DFT results

ωB97X predicts that Pb2Mg2Sn2Te3Se3 (Pc) (2 + 2 superlattice) has a theoretical electronic band gap of 4.50 eV.
r2SCAN+rVV10 gives Ti2Ni2SiGe (Pmc2_1) (4 + 4 superlattice) an average volume per atom of 13.2 Å^3/atom.
HSE06@PBE gives a 2D sheet of CdBr2 (cadmium(II) bromide) (two layers, turned 180°, Br over Cd) a theoretical electronic band gap of 4.18 eV.
PBEsol predicts that Cu3Li (Pm-3m) has a DOS near EF (about ±0.4 eV) of 0.297 states/eV per atom.
PET-MAD-S 1.6 (machine-learned potential) predicts that TiRh4ZnCdAl (P4mm) (2 + 2 superlattice) has a heat of formation of -0.72 eV/atom.
PBEsol gives BaSrTi2O6 (BST50) (Pmm2) (1 + 1 superlattice) a mean nearest-neighbour (NN) distance of strontium for a coordination number of 12 of 2.775 angstrom.
PBEsol predicts that Ga2BiSb (P-4m2) (3 + 3 superlattice) has an average volume per atom of 30.1 Å^3/atom.
PBEsol predicts that Li4AgAuSb2 (P-4m2) (2 + 2 superlattice) has a heat of formation of -0.51 eV/atom.
PBEsol gives MnIr5 (Cmmm) a net spin moment of 0.29 μB per atom.
SOGGA predicts that Ni2CuSn (Amm2) (remark: doubtful: it includes the strain energy of another functional's geometry) has a heat of formation of -0.20 eV/atom.
HSE06 predicts that Hf3Nb3Sn2 (R-3) (2 + 2 superlattice) has an average volume per atom of 20.1 Å^3/atom.
revTPSS predicts that ZrScAl (P3m1) (4 + 4 superlattice) (remark: doubtful: it includes the strain energy of another functional's geometry) has a heat of formation of -0.35 eV/atom.
r²SCAN predicts that Zr3Ti3Sn2 (P-6m2) (1 + 1 superlattice) has a heat of formation of -0.31 eV/atom.
MS1 predicts that FePtAuCu (I-4m2) has an average volume per atom of 13.9 Å^3/atom.
PBEsol gives Co3Ru3Al5Ge (Cmm2) (1 + 1 superlattice) a theoretical electronic band gap of 0.00 eV.
WC gives ordered Zr0.5Ti0.5Si (Pmmm) an average volume per atom of 16.0 Å^3/atom.
SevenNet-0 (machine-learned potential) gives Cr4BC (P4/mbm) (2 + 2 superlattice) an average volume per atom of 9.1 Å^3/atom.
r²SCAN gives NbFe2Pt (P4/mmm) a DOS near EF (about ±0.4 eV) of 0.551 states/eV per atom, a degree of spin polarisation around EF of -70.12 % and a largest atomic spin magnetic moment of 2.091 μ_B.
PBEsol gives Sc2C (P-3m1) a heat of formation of -0.47 eV/atom.
r2SCAN+D3(BJ) gives AgC2N3 (silver dicyanamide) (Cmcm) (remark: doubtful) a hole eff. mass (directional harmonic avg.) of 1.076 m_e.
OFR2 gives MoBO4 (I-4) a largest atomic spin magnetic moment of 0.788 μ_B.
r²SCAN predicts that AgAu (Pmma) (3 + 3 superlattice) has a density of 14.50 g/cc, a mean nearest-neighbour distance of 2.870 angstrom, a cell parameter a of 4.774 angstrom, a lattice parameter b of 8.805 angstrom, a c-axis lattice parameter of 4.984 angstrom and a mean nearest-neighbour (NN) distance of silver for a coordination number of 12 of 2.908 angstrom.
HSE06 gives Mg2Hg4S4TeSe (Cm) a heat of formation of -0.60 eV/atom.
rMS-RPBEl gives MnVFeSi (Pmm2) (4 + 4 superlattice) a net spin moment of 1.05 μB per atom.
LDA gives Sr2Ag4ZnGe3 (P-4m2) a DOS near EF (about ±0.4 eV) of 0.441 states/eV per atom.
PBEsol gives Pd4TeS (P-3m1) (2 + 2 superlattice) a theoretical electronic band gap of 0.00 eV.
r²SCAN predicts that NaSrHgBi (F-43m) has an average volume per atom of 30.7 Å^3/atom.
r²SCAN gives Y2SiGe (Amm2) (1 + 1 superlattice) a density of 5.214 g/cc, a mean nearest-neighbour distance of 2.773 angstrom, a cell parameter a of 3.888 angstrom, a lattice parameter b of 4.287 angstrom, a c-axis lattice parameter of 10.64 angstrom and a mean nearest-neighbour (NN) distance of silicon for a coordination number of 2 of 2.583 angstrom.
MS2 predicts that Fe3AlSiGe (P4/mmm) (1 + 1 superlattice) has a theoretical electronic band gap of 0.00 eV.
PBEsol gives KRuO3 (Pm-3m) a DOS near EF (about ±0.4 eV) of 0.735 states/eV per atom.
optB88-vdW predicts that ordered Hf0.5Zr0.5B2 (P6/mmm) (1 + 1 superlattice) has a DOS near EF (about ±0.4 eV) of 0.104 states/eV per atom, a GH of 231.0 GPa, a VRH Young's modulus of 527.1 GPa, an elastic constant C11 of 569.7 GPa, an elastic constant C12 of 65.75 GPa and an elastic constant C13 of 124.8 GPa. In the lab, Hf0.5Zr0.5B2 (alloy, P6/mmm) shows a Young's modulus of 528.2 GPa (98% dense, micro-indentation).
OFR2 gives CoIr2Si2 (P-3m1) a heat of formation of -0.57 eV/atom.